B2 ScRu (Pm3̄m, No. 221), +1% (001) biaxial strain / r²SCAN / volume 16.5 Å³ per atom [measured: unstrained ScRu (Pm-3m): volume 16.43 Å³/atom (diffraction)]
cubic perovskite CsCdCl₃ / GGA-PBEsol / computed smallest direct gap 2.245 eV [measured: CsCdCl3 (P63/mmc): optical gap 4.75 eV (optical absorption)]